RbF (P63/mmc)
functional: r2SCAN meta-GGA
mass density: 3.92 g/cm³
atomisation energy per atom: 3.66 eV atom⁻¹
lab value: RbF (Fm-3m): cohesive energy 3.55 eV per atom; RbF (NaCl structure, Fm-3m): density 3.8665 g/cm³

WB2Se3S (Cm)
functional: HSE06 hybrid DFT
theoretical energy gap: 1.98 eV

RbCl4 (I41/amd)
functional: time-dependent LDA
TDDFT principal electron energy-loss peak position: 23.4 eV

LiSbSe$_{2}$ (Fd$\bar{3}$m)
functional: r2SCAN meta-GGA
ε$_{∞}$: 12.21
frequency of the lowest-lying optic mode at the zone centre: -18 cm⁻¹
highest Γ-point phonon frequency including LO–TO splitting: 265 cm⁻¹

Rb2LiNbO4 (P21)
functional: r2SCAN meta-GGA
net magnetic moment μ: 0.00 μB/atom

BeCsH$_{3}$ (Pnma)
functional: HSE06 hybrid DFT
theoretical energy gap: 5.29 eV

GaMg$_{2}$ (I4$_{1}$/amd)
functional: r2SCAN meta-GGA
mean atomic volume: 19.5 Å3/atom
lab value: GaMg2 (P-62c): volume 20.15 Å³/atom (diffraction)

Cd$_{2}$MgMoO$_{6}$ (R3)
functional: r2SCAN meta-GGA
E$_{form}$: -1.95 eV atom⁻¹